First-principles data

Crystal  Symmetry  Case  Theory  Remark  Result  experiment
Zr2NbTe2  I4/mmm  -  vdW-DF2  -  density of electronic states g(E) within roughly 0.2 eV on either side of the Fermi level 0.635 states/eV per atom  -
Ga3Fe4Ge  P4/mmm, No. 123  -  DFT-PBEsol  without LO-TO splitting  highest-frequency Γ mode without LO–TO splitting 262 cm⁻¹  -
Li2TaBiO6  R3  -  DFT-PBEsol  -  cell volume per atom 11 Å³ per atom  -
Ruddlesden-Popper Ba2SnO4  I4/mmm  -  mTASK  -  calculated E_gap 4.4 eV  -
FeRuZrSc  F-43m, No. 216  -  DFT (LDA)  -  density of electronic states g(E) within roughly 0.2 eV on either side of the Fermi level 0.836 states/eV per atom; average vF 3.727 10⁵ m/s  -
MgCd2Ti3Ru3Ir3  Imm2  -  optB88-vdW  doubtful: it includes the strain energy of another functional's geometry  formation energy -0.4 eV/atom  -
C38-type AlMnGe  -  biaxial ε∥ = +1%, (110) plane  MACE-MPA-0 (machine-learned potential)  -  cell volume per atom 15 Å³ per atom  unstrained AlMnGe (P4/nmm): volume = 15.15 Å³/atom (diffraction)
AgCuHgSiTe4  I-4  -  DFT-HSE06  -  cell volume per atom 30 Å³ per atom  -
SnBaSc2O6  R3, No. 146  keeping the Sc2PbSnO6 lattice  DFT-HSE06  -  calculated minimum direct band gap 4.807 eV  -
TaNbWMo  I4/mmm  -1% biaxial strain in the (001) plane  optPBE-vdW  -  cell volume per atom 17 Å³ per atom  -
AgCs3Te  P63/m, No. 176  uniaxial strain ∥ [0001]: -1.5%, transverse dimensions constant  DFT-HSE06  without LO-TO splitting  highest-frequency Γ mode without LO–TO splitting 146 cm⁻¹  -
ordered BaSe0.25Te0.75  Cmmm, No. 65  -  PET-MAD-S 1.6 (machine-learned potential)  without LO-TO splitting  highest-frequency Γ mode without LO–TO splitting 117 cm⁻¹  -
CaLaAgS3  P21/m  -  DFT (LDA)  -  cell volume per atom 22 Å³ per atom  -
MgIrCu2  P4/mmm, No. 123  -  PET-OMAD-S (machine-learned potential)  -  elastic stiffness coefficient c44 103.5 GPa; Poisson's ratio νH in the Hill approximation 0.314; longitudinal acoustic velocity (polycrystalline average) 4.666 km s⁻¹; vt (polycrystal) 2.429 km s⁻¹; Debye temperature ΘD from the average sound velocity 342.8 K  -
RuLiBr6  R-3, No. 148  -  PBEsol+DMFT  not the ground state  calculated E_gap 0.4 eV  -
ordered GaP0.5As0.5  Pmc21, No. 26  -  B3PW91  -  calculated E_gap 2.1 eV  GaP0.5As0.5 (alloy, F-43m): band gap = 2.0 eV (300 K)
In2SSeTe  Cm, No. 8  -  DD-RSH-CAM  -  calculated minimum direct band gap 1.562 eV  -
β-Mo2HfO8  C2/c, No. 15  biaxial ε∥ = +2%, (001) plane  DFT-HSE06  -  cell volume per atom 13 Å³ per atom  -
TaK2SBr5  I4mm, No. 107  -  DFT-PBEsol  doubtful  CBM effective mass 0.96 mₑ  -
TiW3N4  P3m1, No. 156  -  PET-OMat-S (machine-learned potential)  -  formation energy -0.4 eV/atom  -
Ag2Sr2SeTeF2  P4mm, No. 99  -  PBE0  -  calculated minimum direct band gap 2.589 eV; G_Hill 25.46 GPa; Young's modulus (Voigt–Reuss–Hill average) 65.68 GPa; elastic stiffness coefficient c11 97.76 GPa; elastic stiffness coefficient c12 29.26 GPa; elastic stiffness coefficient c13 38.94 GPa  -
TiSiC2  R3m, No. 160  at p = 12 GPa  DFT-PBEsol  without LO-TO splitting  highest-frequency Γ mode without LO–TO splitting 810 cm⁻¹  -
CuSrBaAs2  Cmc21, No. 36  [001]–[010] shear strain: +1.5%  DFT-r2SCAN  doubtful: it relaxed to a cell whose proportions differ from the given one's by over 8%  density of electronic states g(E) within roughly 0.2 eV on either side of the Fermi level 0.593 states/eV per atom; strain energy 0.381 meV/atom; shearing stress (τ) 0.278 GPa  -
L-Mg2NF  -  -  DFT-HSE06  -  calculated minimum direct band gap 3.658 eV  -